## MgVS₂ (P4/mmm)
HSE06 hybrid DFT results
calculated lowest direct bandgap: 2.69 eV

## Zr₃GeO₈ (I-42m)
HSE06 hybrid DFT results
calculated lowest direct bandgap: 5.93 eV

## NO₂F (Fmm2)
HSE06 hybrid DFT results
calculated lowest direct bandgap: 6.88 eV

## WO₃ (Pnma)
HSE06 hybrid DFT results
calculated lowest direct bandgap: 3.57 eV
calculated band-gap energy (incl. SOC): 2.60 eV
measured: WO3 (P21/c): smallest direct gap = 3.5 eV (direct optical gap, photoelectrochemical); WO3 (monoclinic, P21/c): band gap = 2.61 eV (powder, UV-vis diffuse reflectance)

## NdB₃O₆ (C2/c)
HSE06 hybrid DFT results
remark: 4f levels left out
calculated lowest direct bandgap: 7.45 eV

## CuAlAs₄ (Pc)
HSE06 hybrid DFT results
calculated lowest direct bandgap: 1.48 eV
calculated band-gap energy (incl. SOC): 1.12 eV
crystal density: 4.73 g/cc
formation energy with respect to competing phases: 33 meV/atom

## TlCuHfS₃ (P2₁/m)
HSE06 hybrid DFT results
calculated lowest direct bandgap: 1.57 eV

## Ba₃Si₄C₂ (I4/mcm)
HSE06 hybrid DFT results
calculated lowest direct bandgap: 0.81 eV